First-principles data

KI (space group Fm-3m) | DFT (PBE) | rigidity modulus μ of the isotropic aggregate: 5.67 GPa | polycrystalline Young's modulus E: 14.4 GPa | isotropic Poisson's ratio: 0.273 | stiffness matrix element C11: 24.2 GPa | stiffness matrix element C12: 3.8 GPa | stiffness matrix element C13: 3.8 GPa [observed: shear modulus 5.96 GPa, Young's modulus 14 GPa, Poisson's ratio 0.3, C11 27.5 GPa (NaCl type, single crystal, 298 K), C12 4.5 GPa (295 K)]
SmScO3 (space group Pnma) | r2SCAN0 (remark: 4f levels left out) | computed direct gap E<sub>g</sub>^dir: 7.43 eV [observed: SmScO3 (Pnma): optical gap 5.55 eV (from extrapolating the direct absorption edge, at an unstated temperature, by spectroscopic ellipsometry, on a film)]
ZrGeTe4 (space group Cmc21) | PBE+D3 | formation energy: -0.5 eV atom⁻¹
cubic Lu<sub>2</sub>O<sub>3</sub> (lutetia) (space group Ia-3, no. 206) | PBE+D3 | formation energy: -3.6 eV atom⁻¹ [observed: formation enthalpy -1880 kJ/mol, or -3.897 eV/atom]
orthorhombic IrGe (space group Pnma, no. 62) | PBE0 | formation energy: -0.5 eV atom⁻¹ [observed: formation enthalpy -66.21 kJ/mol (direct synthesis calorimetry)]
wurtzite GaN (space group P63mc) | RPBE | rigidity modulus μ of the isotropic aggregate: 101 GPa | polycrystalline Young's modulus E: 251 GPa | isotropic Poisson's ratio: 0.241 | stiffness matrix element C11: 308 GPa | stiffness matrix element C12: 103 GPa | stiffness matrix element C13: 72.5 GPa [observed: shear modulus 118 GPa, Young's modulus 294 GPa, Poisson's ratio 0.183 (298 K), C11 390 GPa (wurtzite), C12 145 GPa (wurtzite, single crystal, bulk), C13 106 GPa (wurtzite, single crystal, bulk)]
cubic Pd<sub>2</sub>HfIn (space group Fm-3m, no. 225) | HSE06 hybrid DFT | average volume per atom: 18 Å^3/atom
K3YF6 (space group P21/c) | DFT (PBE) (remark: the highest of several in any direction) | Γ-point LO phonon wavenumber: 445 cm-1
MnB4 (space group P21/c) | r2SCAN meta-GGA | stiffness matrix element C33: 538 GPa | stiffness matrix element C44: 256 GPa | stiffness matrix element C66: 243 GPa
monoclinic KOH (potassium hydroxide) (space group P2<sub>1</sub>/c, no. 14) | BLYP | unit-cell parameter a: 6.189 Å | length of lattice vector b: 4.049 Å | lattice constant c: 8.180 Å | β angle: 114.85 deg [observed: a = 5.947 Å (77 K, neutron powder diffraction, on the paper's own axes)]
monoclinic Ga<sub>4</sub>SnSe<sub>7</sub> (space group Pc, no. 7), based on the r²SCAN-rVV10 crystal structure | HSE06 hybrid DFT | computed direct gap E<sub>g</sub>^dir: 2.72 eV [observed: band gap 2.55 eV]
orthorhombic BaV<sub>2</sub>O<sub>6</sub>·H<sub>2</sub>O (space group P2<sub>1</sub>2<sub>1</sub>2<sub>1</sub>, no. 19) | PBE+U | rigidity modulus μ of the isotropic aggregate: 14.4 GPa | polycrystalline Young's modulus E: 35.3 GPa | isotropic Poisson's ratio: 0.229 | stiffness matrix element C11: 51.4 GPa | stiffness matrix element C12: 18.7 GPa | stiffness matrix element C13: 13.1 GPa